First-principles data

We ran DFT-PBEsol on calcium palladium oxide (CaPdO3) in P6_322 and found that its lowest optical phonon frequency at Γ (imaginary shown as negative) is 103.3 1/cm, its ε∞ (isotropic average) is 5.497, its mean phonon thermal conductivity κph at a temperature of 300 K is 18.93 W/m-K, its κ_lat ⊥ c at 300 K is 5.949 W/m-K, its κph ∥ c at 300 K is 44.88 W/m-K and its isotopically pure lattice thermal conductivity κ_pure at 300 K, averaged over x, y and z is 19.47 W/m-K. We ran MACE-MPA-0 (machine-learned potential) on potassium cadmium tin oxide (K2CdSnO4) in I-4 (remark: doubtful: it relaxed to a cell whose proportions differ from the given one's by over 8%) and found that its volume is 19.4 Å³/atom. Experiment gives Na3SbS4 (P-421c) a volume of 23.39 Å³/atom (diffraction). When beta-sodium thioantimonate is calculated with r²SCAN+D4, the volume is 22.6 Å³/atom. We ran DFT-r2SCAN on SrSi2-type barium disilicide (+2.4% biaxial strain in the (001) plane) and found that its lowest optical phonon frequency at Γ (imaginary shown as negative) is 55.13 1/cm. We ran DFT-r2SCAN on TaNbMo3 intermetallic in R3m and found that its phonon contribution to the basal-plane electrical resistivity at 300 K is 5.851 micro-ohm cm, its phonon-induced electrical resistivity in the c direction at 300 K is 7.114 micro-ohm cm, its EPC constant λ is 0.244 and its electron MFP at 300 K is 16.89 nm. When L10 TaIr is calculated with DFT-HSE06, the lowest optical phonon frequency at Γ (imaginary shown as negative) is 125.8 1/cm. When TiCrIr6 intermetallic in P4/mmm is calculated with PBEsol+SOC, the net spin moment is 0.08 Bohr magnetons per atom. When NaRbK2OI2 in I4mm is calculated with DFT-PBEsol (remark: without LO-TO splitting), the top zone-centre optical mode is 340 1/cm.